Q: What does PBE give for URhGa5 (space group P4/mmm, No. 123)?
A: The formation energy per atom is -0.4 eV atom⁻¹.

Q: What does r2SCAN give for Sc2RuSi2 (space group C2/m)?
A: The formation energy per atom is -0.9 eV atom⁻¹.

Q: What does r2SCAN give for La3WO6(BO3) (space group P63, No. 173)?
A: The formation energy per atom is -3.3 eV atom⁻¹.

Q: What does r2SCAN give for Li2Mg5Ni3O10 (space group C2/m)?
A: The formation energy per atom is -2.2 eV atom⁻¹.

Q: What does r2SCAN give for NiHf2S4 (space group C2/m, No. 12)?
A: The formation energy per atom is -1.4 eV atom⁻¹.

Q: What does PBE give for L12 LaPb3?
A: The formation energy per atom is -0.4 eV atom⁻¹.
In the lab, LaPb3 (Pm-3m) shows a formation enthalpy of -206 kJ/mol, or -0.533 eV/atom (AuCu3 type, 298 K, calorimetry).

Task: estimate the PBE result for Ca3Tm (space group P63/mmc, No. 194).
Answer: formation energy per atom 0.1 eV atom⁻¹

Q: What does PBE give for CoP2 (space group Pnnm, No. 58) (non-spin-polarized)?
A: The formation energy per atom is -0.5 eV atom⁻¹.

Q: What does r2SCAN+U give for KLuCo2O5 (space group P4/mmm, No. 123)?
A: The formation energy per atom is -2.0 eV atom⁻¹.

Task: estimate the PBE result for LiBS2 (space group Pna21).
Answer: formation energy per atom -0.8 eV atom⁻¹

Q: What does r2SCAN give for Heusler Ni2CuSb?
A: The formation energy per atom is -0.1 eV atom⁻¹.

Task: estimate the r2SCAN result for Sc3Pt4Sn2 (space group P-62m, No. 189).
Answer: formation energy per atom -0.9 eV atom⁻¹

Q: What does HSE06 give for TiB4O8 (space group I41/a, No. 88)?
A: The formation energy per atom is -2.6 eV atom⁻¹.

Task: estimate the r2SCAN result for NaHSe (space group P21/m, No. 11).
Answer: formation energy per atom -0.7 eV atom⁻¹
In the lab, NaHSe (phase not stated) shows a formation enthalpy of -27.8 kcal/mol (298 K).

Q: What does r2SCAN give for TiSi2S4Cl3 (space group Pmma, No. 51)?
A: The formation energy per atom is -1.2 eV atom⁻¹.

Task: estimate the r2SCAN+U result for CdMnO3 (space group R-3, No. 148).
Answer: formation energy per atom -1.7 eV atom⁻¹

Task: estimate the PBE result for Nb2VGa (space group P42/mmc, No. 131).
Answer: formation energy per atom -0.1 eV atom⁻¹

Q: What does r2SCAN give for Ca2TiO4 (space group I4/mmm, No. 139)?
A: The formation energy per atom is -3.4 eV atom⁻¹.

Task: estimate the r2SCAN result for orthorhombic CaTiO3 (space group Pnma, No. 62).
Answer: formation energy per atom -3.4 eV atom⁻¹
Experimentally, CaTiO3 (Pnma) has a formation enthalpy of -397 kcal/mol (perovskite, 298 K).

Task: estimate the r2SCAN+rVV10 result for Na2Ni3O6 (space group C2/m).
Answer: formation energy per atom -1.4 eV atom⁻¹

Task: estimate the HSE06 result for Ra2BiTaO6 (space group P3m1).
Answer: formation energy per atom -2.3 eV atom⁻¹

Task: estimate the r2SCAN result for SmRuSi (space group P4/nmm, No. 129).
Answer: formation energy per atom -0.9 eV atom⁻¹

Task: estimate the r2SCAN result for A-type Pu2O3.
Answer: formation energy per atom -3.4 eV atom⁻¹
When it is measured, the formation enthalpy is -1656 kJ/mol (298 K, assessed from high-temperature oxygen equilibrium measurements).

Task: estimate the PBE result for BiAs (space group Fm-3m, No. 225).
Answer: formation energy per atom 0.0 eV atom⁻¹

Task: estimate the r2SCAN+rVV10 result for NaSbSe2 (space group Fd-3m, No. 227).
Answer: formation energy per atom -0.7 eV atom⁻¹

Task: estimate the PBE result for CsAu (space group F-43m, No. 216).
Answer: formation energy per atom -0.2 eV atom⁻¹

Q: What does r2SCAN give for MnIn2GaO6 (space group P-6m2)?
A: The formation energy per atom is -1.9 eV atom⁻¹.

Task: estimate the r2SCAN result for Si3As2P (space group P2/m, No. 10).
Answer: formation energy per atom -0.1 eV atom⁻¹

Q: What does r2SCAN give for LaMg4Si3 (space group P4/mmm)?
A: The formation energy per atom is -0.4 eV atom⁻¹.

Q: What does r2SCAN+rVV10 give for BaSrO2 (space group R-3m)?
A: The formation energy per atom is -2.9 eV atom⁻¹.

Task: estimate the r2SCAN result for GdBiTe (space group P4/nmm, No. 129).
Answer: formation energy per atom -1.2 eV atom⁻¹

Task: estimate the r2SCAN+U result for Mn2F5 (space group Imma, No. 74).
Answer: formation energy per atom -2.8 eV atom⁻¹